First-principles data

Si5Ge3Sn2 (R3m), P = 1 GPa by DFT-r2SCAN => cell parameter a 4.036 angstrom, c lattice constant 49.58 angstrom, mass density 4.243 g/cm^3, mean nearest-neighbor separation 2.423 angstrom, minimum first-shell coordination distance d_min of Ge 2.390 angstrom, maximum distance from Ge to its first-shell neighbors 2.635 angstrom
η-AuSn4 (Ccce), (010) biaxial strain, ε = +0.8% by DFT-r2SCAN => cell parameter a 6.542 angstrom, b-axis length 11.91 angstrom, c lattice constant 6.586 angstrom, mass density 8.693 g/cm^3, mean nearest-neighbor separation 2.900 angstrom, minimum first-shell coordination distance d_min of Sn 2.900 angstrom [measured: AuSn4 (Ccce): a = 6.516 Å (298 K, Bond X-ray diffractometry, on the paper's own axes); unstrained AuSn4 (η, PtSn4 type, Aea2): density = 9.2 g/cm³]
CrTiSi3C5 (P3m1), -1% biaxial strain in the (0001) plane by DFT-r2SCAN => cell parameter a 3.107 angstrom, c lattice constant 13.07 angstrom, mass density 3.709 g/cm^3, mean nearest-neighbor separation 1.900 angstrom, minimum first-shell coordination distance d_min of Ti 1.976 angstrom, maximum distance from Ti to its first-shell neighbors 2.096 angstrom
Hf2TiMnAl3 (P6mm) by DFT-r2SCAN (remark: doubtful) => cell parameter a 5.220 angstrom, c lattice constant 5.125 angstrom, mass density 7.423 g/cm^3, mean nearest-neighbor separation 2.668 angstrom, minimum first-shell coordination distance d_min of Hf 2.960 angstrom, maximum distance from Hf to its first-shell neighbors 3.281 angstrom